Computed values

* rhombohedral Ag3 Co3 Sn2 (R3m, rhombohedral): RPBE net spin moment 0.5 μ_B/atom
* rhombohedral Al1 In1 Sb2 (R3m, rhombohedral), at 8 GPa: GGA-PBE volume per atom 29 Å^3/atom
* cubic Eu1 Pt3 (Fm-3m, cubic): GGA-PBEsol volumetric mass density 17.24 g/cm^3, mean distance to the closest neighbouring atom 2.847 angstrom, unit cell dimension a 6.574 angstrom, mean bond length between the Pt site and its 8 nearest neighbours 2.847 angstrom
* rhombohedral C4 Nb1 Ti3 (R-3m, rhombohedral): GGA-PBE near-Fermi-level density of states (DOS, window half-width ≈ 0.2 eV) 0.245 states/eV per atom
* monoclinic Bi1 Ge1 Sb1 Te4 (C2/m, monoclinic), (001) in-plane biaxial strain of -1%: r²SCAN (remark: doubtful: the average over energy may be far from the value at the Fermi level itself, and can even change the other way) near-Fermi-level density of states (DOS, window half-width ≈ 0.4 eV) 0.400 states/eV per atom
* trigonal C3 Si2 Sn1 (P3m1, trigonal), (0001) in-plane biaxial strain of -2%: revTPSS E(ε) − E(0) 13.84 meV atom⁻¹, ⟨σ$_{∥}$⟩ (tension positive) -8.876 GPa
* tetragonal O4 Ta1 W1 (I4$_{1}$md, tetragonal): r²SCAN near-Fermi-level density of states (DOS, window half-width ≈ 0.4 eV) 0.300 states/eV per atom
* ZrMoP2Cl2, sheet: r²SCAN mean distance to the closest neighbouring atom 2.462 angstrom, vertical height h between the lowest and highest atoms 3.381 angstrom, unit cell dimension a 3.457 angstrom, lattice constant b 6.181 angstrom, mean bond length between the Mo site and its 6 nearest neighbours 2.548 angstrom
* monoclinic Ge2 N8 Si3 Sn1 (Pm, monoclinic), (001) in-plane biaxial strain of +2.4%: GLLB-SC (remark: doubtful) harmonic average of the effective mass of holes over crystal directions 1.562 mₑ
* trigonal Cd1 Mg1 O4 Zn2 (P3m1, trigonal), (0001) in-plane biaxial strain of -0.5%: GGA-PBE perpendicular strain ε$_{⊥}$ along the (0001) normal 0.424 %
* orthorhombic Ge3 Mn1 S2 Se2 (Imm2, orthorhombic): GGA-PBE max. atomic spin moment m$_{s}$ 4.215 μ_B
* Mo1 Nb1 Te4, two-dimensional (2D) nanosheet: PET-MAD-S 1.6 (machine-learned potential) average in-plane Young's modulus Y$_{2D}$ 52.91 N/m
* hexagonal Ba1 Pt10 Sr1 (P6/mmm, hexagonal), (0001) in-plane biaxial strain of +1%: PET-MAD-S 1.6 (machine-learned potential) volume per atom 19 Å^3/atom
* fcc Ni: GGA-PBEsol single-crystal elastic constant C44 152.0 GPa, max. atomic spin moment m$_{s}$ 0.709 μ_B; vs measured: C44 = 118.5 GPa (single crystal, magnetically saturated), ordered moment = 0.6 μB (for Ni, reduced to saturation at 0 K)
* Ga3 S1 Se2, two-dimensional (2D) nanosheet, biaxial in-plane strain ε = +3%: GGA-PBE mean distance to the closest neighbouring atom 2.461 angstrom, vertical height h between the lowest and highest atoms 4.831 angstrom, shortest Se nearest-neighbour distance 2.521 angstrom, distance from selenium to the furthest atom in its first coordination sphere 2.538 angstrom
* rhombohedral Mn1 O3 Sn1 (R3c, rhombohedral), (0001) in-plane biaxial strain of -1.5%: GGA-PBEsol (remark: doubtful) near-Fermi-level density of states (DOS, window half-width ≈ 0.2 eV) 0.098 states/eV per atom
* monoclinic Li$_{2}$CO$_{3}$, -2.25% biaxial strain parallel to (100), zero out-of-plane strain: GGA-PBE (remark: doubtful) harmonic average of the effective mass of holes over crystal directions 5.151 mₑ
* tetragonal Co1 Ge1 Ta1 (P4/nmm, tetragonal), with the lattice vectors of TaPdGe: GGA-PBE net spin moment 0.3 μ_B/atom
* rhombohedral Li2 Nb1 O6 Ta1 (R-3, rhombohedral), (0001) in-plane biaxial strain of +2.4%: HSE06@PBE calculated band-gap energy 4.7 eV
* trigonal Cd3 Mg1 S6 Zn2 (P3m1, trigonal): PET-MAD-S 1.6 (machine-learned potential) VRH shear modulus G 20.25 GPa, Hill-averaged Young's modulus 54.83 GPa, single-crystal elastic constant C11 88.22 GPa, single-crystal elastic constant C12 50.04 GPa, single-crystal elastic constant C13 43.52 GPa, single-crystal elastic constant C33 115.2 GPa
* monoclinic Co1 Nb1 O6 Sc2 (C2/m, monoclinic): GGA-PBE volumetric mass density 4.590 g/cm^3, mean distance to the closest neighbouring atom 2.002 angstrom, unit cell dimension a 9.687 angstrom, lattice constant b 5.590 angstrom, c 5.129 angstrom, β (conventional cell) 118.4 deg
* cubic Mn$_{3}$Ga (Fm-3m, cubic), +3% strain applied along the [110] axis: GGA-PBEsol net spin moment 0.0 μ_B/atom; vs measured: Mn3Ga (cubic D0_3, Fm-3m): saturation moment per atom = 0.133 μB (film, 300 K, on V-buffered MgO, possible atomic disorder)
* hexagonal O7 P2 Si1 (P6$_{3}$/m, hexagonal), (0001) in-plane biaxial strain of -1%: GGA-PBEsol unit cell dimension a 4.692 angstrom, c 12.09 angstrom, volumetric mass density 2.912 g/cm^3, mean distance to the closest neighbouring atom 1.549 angstrom, shortest O nearest-neighbour distance 1.520 angstrom, distance from oxygen to the furthest atom in its first coordination sphere 1.569 angstrom; vs measured: unstrained O7 P2 Si1 (AIII, monoclinic, P21/c): density = 3.046 g/cm³ (single crystal, X-ray density, X-ray diffraction)
* tetragonal Ge1 O4 Zr1 (I-4m2, tetragonal), (110) in-plane biaxial strain of +3%: PBEsol+D3(BJ)-ATM E(ε) − E(0) 14.87 meV atom⁻¹, ⟨σ$_{∥}$⟩ (tension positive) 6.391 GPa